When FeB-type YNi (Pnma, No. 62) is calculated with GGA-PBE, the formation energy is -0.44 eV per atom.

When ScFe4P2 (P42/mnm) (no spin) is calculated with r²SCAN, the formation energy is -0.43 eV per atom.

We ran r²SCAN on triclinic LuU$_2$O$_6$ (P$\bar{1}$, No. 2) and found that its largest atom-resolved magnetic moment is 1.47 μB, its magnetisation μ$_{0M}$ is 0.30 T, its abs((N_↑ − N_↓)/(N_↑ + N_↓)) at E$_F$ is 100 % and its energetic preference for ferromagnetism over the lowest-lying alternative ordering is 9 meV per magnetic atom.

We ran HSE on K3NbSe4 (I-43m) and found that its theoretical E$_g$ (direct) is 2.47 eV.

We ran r²SCAN+U on monoclinic AlMoO$_4$ (C2/m, No. 12) and found that its total magnetic moment per atom is 0.00 μB per atom.

We ran GGA-PBE on trigonal CaBe$_2$P$_2$ (P$\bar{3}$m1, No. 164) and found that its ρ is 2.49 g/cm³, its energy relative to competing phases is -165 meV atom⁻¹ and its cohesive energy is 4.02 eV per atom.

When Cs2Sb (I4/m) is calculated with r²SCAN+rVV10, the total magnetic moment per atom is 0.00 μB per atom.

As measured, U3Cu4Ge4 (Immm) has a net moment of 0.464 μB/atom (along a, on a single crystal). When orthorhombic U$_3$Cu$_4$Ge$_4$ (Immm, No. 71) is calculated with r²SCAN, the total magnetic moment per atom is 0.00 μB per atom.

We ran r²SCAN on tetragonal TiPdSb$_4$ (I422, No. 97) and found that its formation energy is -0.27 eV per atom.

When tetragonal K$_2$PtSiS$_4$ (I4/mcm, No. 140) is calculated with r²SCAN, the rigidity modulus is 18 GPa and the Young modulus is 46 GPa.

We ran r²SCAN on Na3AgS2 (Ibam) and found that its total magnetic moment per atom is 0.00 μB per atom.

We ran r²SCAN+U on monoclinic HgAlCrF$_5$ (C2/c, No. 15) and found that its total magnetic moment per atom is 0.00 μB per atom.

When trigonal La$_2$NiH$_6$ (P3m1, No. 156) is calculated with r²SCAN, the V/N is 12.6 Å3/atom.

We ran r²SCAN+rVV10 on ArAs2 (P-3m1) and found that its formation energy is -0.01 eV per atom.

When tetragonal Na$_2$MgSnGe$_4$ (I$\bar{4}$2d, No. 122) is calculated with HSE, the theoretical band gap E$_g$ is 0.85 eV.

When tetragonal Rb$_3$CuC$_4$ (I$\bar{4}$m2, No. 119) is calculated with r²SCAN, the formation energy is 0.22 eV per atom.